Calculated properties

When C₄H₇I₂NTe₂ in Cc, no. 9 is calculated with DFT (PBEsol), the V/N is 16.6 Å3/atom.
We ran DFT (r2SCAN) on VZrCN in R3m, no. 160 (ε_[0001] = -0.5%, uniaxial) and found that its V/N is 10.6 Å3/atom.
We ran DFT (r2SCAN) on Ge₇C in Pm, no. 6 and found that its V/N is 19.8 Å3/atom.
When Bi3AsS2Te4 in R3m is calculated with PET-OMat-S+D3(BJ) (machine-learned potential), the V/N is 29.0 Å3/atom.
We ran SevenNet-l3i5 (machine-learned potential) on Mg₃VNi₄ in R-3m, no. 166 and found that its V/N is 13.6 Å3/atom.
When MgHg7S4Se4 in P3m1 is calculated with DFT (PBEsol), the V/N is 26.8 Å3/atom.
We ran DFT (PBEsol) on FePt₂Ga in I4/mmm, no. 139 (ε_[001] = -1%, uniaxial) and found that its V/N is 13.9 Å3/atom.
When Co₂Pd₂Ni₃ in R3m, no. 160 is calculated with SevenNet-l3i5 (machine-learned potential), the V/N is 12.4 Å3/atom.
We ran r2SCAN+SOC on Hf₄Si₂GeZn in P-6m2, no. 187 and found that its V/N is 19.7 Å3/atom.
We ran PET-OMAD-S+D3(BJ) (machine-learned potential) on GaS in R-3m, no. 166 (ε_[11-20] = +1.2%, uniaxial) and found that its V/N is 20.4 Å3/atom. When unstrained GaS (P63/mmc) is measured, the volume is 21.57 Å³/atom (diffraction).
When Bi3AsS3 in P21/m is calculated with DFT (PBEsol), the V/N is 26.4 Å3/atom.
We ran r2SCAN+D3(BJ) on HfNbPtS6 in P3m1 and found that its V/N is 20.1 Å3/atom.